Formula  Space group  Case  Method  Average volume per atom [Å³ per atom]  lab value
MnBiO2S  Fmm2  -  rev-vdW-DF2  14.4  -
magnesium zinc oxide (MgZnO2)  P3m1  -  MACE-MPA-0+D3(BJ) (machine-learned potential)  12.0  -
CoMnAsCl  P3m1  at p = 4 GPa  MACE-MPA-0 (machine-learned potential)  16.7  -
Ni2RhCo intermetallic  Fm-3m  -  SevenNet-0 (machine-learned potential)  11.8  -
ScCu2 intermetallic  I4/mmm  at p = 2.5 GPa  PET-OMat-S (machine-learned potential)  14.8  -
CsCl-type PdMg  -  -  PET-MAD-S 1.6 (machine-learned potential)  15.7  volume = 15.78 Å³/atom (diffraction)
SiO2  P1  under biaxial strain of +1% in the (001) plane  non-SCC DFTB (tight binding)  16.3  unstrained SiO2 (P1): volume = 14.74 Å³/atom (diffraction)
SnTiPbSrO6  Pmmm  at p = 2.5 GPa  PET-MAD-S 1.6 (machine-learned potential)  12.6  -
CuAuSn8 intermetallic  C222  -  DFT (LDA)  23.4  -
Mg3S2Se  P3m1  -  DFT (r2SCAN)  23.8  -
niobium tungsten chromium nitride (Nb2WCrN4)  Amm2  -  PET-OMat-S (machine-learned potential)  10.3  -
scandium indium aluminum nitride (Sc2InAlN4)  P4/mmm  [001] axis strained uniaxially by -1.5%  PET-OMAD-S (machine-learned potential)  10.9  -
rutile TaO2  P42/mnm  -  DFT (PBEsol)  11.6  TaO2 (I41/a): volume = 11.31 Å³/atom (diffraction)
tantalum niobium oxide (TaNbO4)  P21/c  [100] axis strained uniaxially by +1.5%  DFT (PBEsol)  11.7  -
SnGeO4  Pnc2  -3% biaxial strain in the (001) plane  PET-MAD-S 1.6+D3(BJ) (machine-learned potential)  10.1  -
FePt3Co2 intermetallic  Pmmm  -  DFT (PBE)  13.7  -